First-principles data

According to GGA-PBEsol, MgCd5Se2Te4 [P3m1] has a theoretical widest DOS gap near the Fermi level EF of 0.430 eV and a theoretical ε(lowest unoccupied) − ε(highest occupied) of 0.430 eV. At the HSE level, PdTl2Cl6 [Fm-3m] shows a theoretical widest DOS gap near the Fermi level EF of 2.283 eV and a theoretical ε(lowest unoccupied) − ε(highest occupied) of 2.283 eV. At the HSE level, a substitutional Si impurity at the Sn site in strontium tin oxide [R-3c] (1/8 substitution) shows a theoretical widest DOS gap near the Fermi level EF of 3.375 eV and a theoretical ε(lowest unoccupied) − ε(highest occupied) of 3.375 eV. Measurements on undoped SrSnO3 (Pnma) find a band gap of 4.0 eV (approximate value). At the r²SCAN level, a substitutional Cu impurity at the Cd site (site 2 of 6) in ordered CdS0.875Se0.125 [Pmm2] (1/16 substitution) shows a theoretical widest DOS gap near the Fermi level EF of 1.148 eV and a theoretical ε(lowest unoccupied) − ε(highest occupied) of 0.000 eV. At the DD-r2SCANH level, a substitutional Mo impurity at the Re site in Li5ReN4 [Pmmn] (1/4 substitution) shows a theoretical widest DOS gap near the Fermi level EF of 2.602 eV, a theoretical ε(lowest unoccupied) − ε(highest occupied) of 2.019 eV, a total magnetization of the cell of 1 μB and a maximum atom-resolved spin moment of 0.381 μB. At the HSE level, a substitutional Au impurity at the Be site in chalcopyrite-type BeSiP2 (1/16 substitution) shows a theoretical widest DOS gap near the Fermi level EF of 1.522 eV and a theoretical ε(lowest unoccupied) − ε(highest occupied) of 0.000 eV. According to DD-RSH-CAM, zinc telluride has a theoretical widest DOS gap near the Fermi level EF of 2.458 eV and a theoretical ε(lowest unoccupied) − ε(highest occupied) of 2.458 eV. In the lab, it shows a band gap of 2.25 eV (zinc blende). At the r²SCAN level, a neutral N vacancy (site 2 of 3) in Ca2LaTaN4 [Pmn21] (32-atom host supercell) shows a theoretical widest DOS gap near the Fermi level EF of 0.912 eV and a theoretical ε(lowest unoccupied) − ε(highest occupied) of 0.373 eV. According to HSE, a substitutional Mo impurity at the As site in BaMg2As2O8 [R-3] (1/8 substitution) has a theoretical widest DOS gap near the Fermi level EF of 3.563 eV, a theoretical ε(lowest unoccupied) − ε(highest occupied) of 1.902 eV, a total magnetization of the cell of 1 μB and a maximum atom-resolved spin moment of 0.772 μB. According to optB88-vdW, Cl substituting for Se in HfSnS3Se [P-1] (1 in 4) has a theoretical widest DOS gap near the Fermi level EF of 0.873 eV and a theoretical ε(lowest unoccupied) − ε(highest occupied) of 0.000 eV. At the r2SCAN+rVV10 level, a substitutional Co impurity at the S site in gallium monosulfide [R-3m] (1/14 substitution) shows a theoretical widest DOS gap near the Fermi level EF of 0.458 eV and a theoretical ε(lowest unoccupied) − ε(highest occupied) of 0.000 eV. Measurements on GaS (3-layer polytype, R-3m) find a band gap of 2.55 eV (film, room-temperature photoluminescence). At the HSE12 level, a substitutional Se impurity at the Ru site in C54 RuAl2 (1/8 substitution) shows a theoretical widest DOS gap near the Fermi level EF of 0.375 eV and a theoretical ε(lowest unoccupied) − ε(highest occupied) of 0.375 eV. As measured, undoped RuAl2 (Fddd) has a band gap of 0.3 eV (polycrystal, 95% dense, Arrhenius fit of resistivity above 500 K). At the r2SCAN+D3(BJ)-ATM level, a neutral Zn vacancy (site 4 of 4) in Cd3Zn4S7 [Cm] (28-atom host supercell) shows a theoretical widest DOS gap near the Fermi level EF of 2.050 eV and a theoretical ε(lowest unoccupied) − ε(highest occupied) of 0.000 eV. According to GGA-PBEsol, a neutral Se vacancy (site 3 of 6) in MgCd3Zn2Se6 [P3m1] (48-atom host supercell) has a theoretical widest DOS gap near the Fermi level EF of 1.054 eV and a theoretical ε(lowest unoccupied) − ε(highest occupied) of 1.054 eV. At the HSE level, CdHg2SeTe2 [C2] shows a theoretical widest DOS gap near the Fermi level EF of 0.298 eV and a theoretical ε(lowest unoccupied) − ε(highest occupied) of 0.298 eV. At the r²SCAN level, SrLa2RuO6 [R-3] (remark: doubtful) shows a theoretical widest DOS gap near the Fermi level EF of 1.475 eV. At the r2SCAN0 level, neutral antisite Te on the Cd sublattice (next to 4 Se) in CdHgSeTe [P3m1] (32-atom host supercell) shows a theoretical widest DOS gap near the Fermi level EF of 0.876 eV, a theoretical ε(lowest unoccupied) − ε(highest occupied) of 0.876 eV, a total magnetization of the cell of 0.000 μB and a maximum atom-resolved spin moment of 0.000 μB. According to HSE12, a neutral Zr vacancy in Ra2ZrSnO6 [Fm-3m] (40-atom host supercell) (remark: doubtful) has a theoretical widest DOS gap near the Fermi level EF of 4.795 eV. At the HSE level, Ba substituting for Y in YScO3 [Imma] (1 in 6) shows a theoretical widest DOS gap near the Fermi level EF of 4.098 eV, a theoretical ε(lowest unoccupied) − ε(highest occupied) of 1.224 eV, a total magnetization of the cell of 1 μB and a maximum atom-resolved spin moment of 0.757 μB. In experiments on YScO3 (amorphous), the band gap is 6.0 eV (film). According to WC, Be3ZnTe4 [P-43m] has a theoretical widest DOS gap near the Fermi level EF of 1.968 eV and a theoretical ε(lowest unoccupied) − ε(highest occupied) of 1.968 eV. At the r2SCAN+D3(BJ) level, In2GaSe3 [C2/m] shows a theoretical widest DOS gap near the Fermi level EF of 1.330 eV and a theoretical ε(lowest unoccupied) − ε(highest occupied) of 1.330 eV. At the HSE level, Cu substituting for Hg (site 1 of 2) in AgHg2InS4 [Cm] (1 in 8) shows a theoretical widest DOS gap near the Fermi level EF of 0.600 eV. According to DFT-LDA, TlSe-type KInS2 [I4/mcm] has a theoretical widest DOS gap near the Fermi level EF of 2.110 eV and a theoretical ε(lowest unoccupied) − ε(highest occupied) of 2.110 eV. At the HSE level, Pt substituting for Zn in orthorhombic ZnSiN2 [Pna21] (1 in 8) shows a theoretical widest DOS gap near the Fermi level EF of 1.702 eV, a theoretical ε(lowest unoccupied) − ε(highest occupied) of 1.702 eV, a total magnetization of the cell of 2 μB and a maximum atom-resolved spin moment of 1.010 μB. At the HSE level, Li2MgSi [F-43m] shows a theoretical widest DOS gap near the Fermi level EF of 0.447 eV and a theoretical ε(lowest unoccupied) − ε(highest occupied) of 0.447 eV. At the r2SCAN+D3(BJ) level, a substitutional Se impurity at the Mg site (6-fold site) in dimagnesium silicate [Cmc21] (1/20 substitution) shows a theoretical widest DOS gap near the Fermi level EF of 2.907 eV and a theoretical ε(lowest unoccupied) − ε(highest occupied) of 2.907 eV. Experimentally, undoped Mg2SiO4 (forsterite, Pnma) has a band gap of 8.8 eV. According to GGA-PBEsol, a neutral Li interstitial in MgPb6S7 [P-1] (28-atom cell) has a theoretical widest DOS gap near the Fermi level EF of 0.524 eV and a theoretical ε(lowest unoccupied) − ε(highest occupied) of 0.000 eV. According to r2SCAN+D3(BJ)-ATM, BeCd3O4 [Pmn21] has a theoretical widest DOS gap near the Fermi level EF of 0.869 eV and a theoretical ε(lowest unoccupied) − ε(highest occupied) of 0.869 eV. At the r²SCAN level, Mo substituting for Sb in KB2SbO6 [R-3] (1 in 4) (remark: doubtful) shows a theoretical widest DOS gap near the Fermi level EF of 2.243 eV. According to r²SCAN, N substituting for O in SrB2MnO6 [R-3] (1 in 24) has a theoretical widest DOS gap near the Fermi level EF of 1.704 eV and a theoretical ε(lowest unoccupied) − ε(highest occupied) of 1.704 eV. According to rev-vdW-DF2, zinc blende beryllium monosulfide has a theoretical widest DOS gap near the Fermi level EF of 3.098 eV and a theoretical ε(lowest unoccupied) − ε(highest occupied) of 3.098 eV. In experiments on it, the band gap is 5.5 eV. According to DFT-LDA, a substitutional Ge impurity at the Sb site in ullmannite-type IrSbSe [P213] (1/8 substitution) has a theoretical widest DOS gap near the Fermi level EF of 1.043 eV and a theoretical ε(lowest unoccupied) − ε(highest occupied) of 0.000 eV.